Computed values

crystal & symmetry & case & functional & remark & highest zone-center phonon [cm-1] & expt. \\
\hline
PdTa$_{3}$ & No. 223 & - & r2SCAN & without LO-TO splitting & 252 & - \\
SnPb$_{3}$S$_{2}$Se$_{2}$ & No. 65 & - & r2SCAN & without LO-TO splitting & 216 & - \\
AlAuSiSe$_{4}$ & No. 82 & - & PET-OMat-S (machine-learned potential) & without LO-TO splitting & 400 & - \\
nickel diselenide & No. 164 & +2.4% biaxial strain in the (0001) plane & HSE06+D3(BJ) & without LO-TO splitting & 287 & - \\
RuPtW & No. 129 & - & HSE06 & without LO-TO splitting & 293 & - \\
Ag2Sc2S3Se & C2 & +2% biaxial strain in the (001) plane, other dimensions held & r2SCAN & without LO-TO splitting & 331 & - \\
rock-salt CsF & Fm-3m & +0.75% biaxial strain in the (001) plane & PBEsol & without LO-TO splitting & 120 & CsF (Fm-3m): highest zone-centre phonon = 127 cm⁻¹ (film, far-infrared transmission) \\
tetragonal hafnium oxide & - & - & HSE06 & without LO-TO splitting & 676 & HfO2 (monoclinic, P21/c): highest zone-centre phonon = 774 cm⁻¹ (highest Raman-active mode, Raman spectroscopy) \\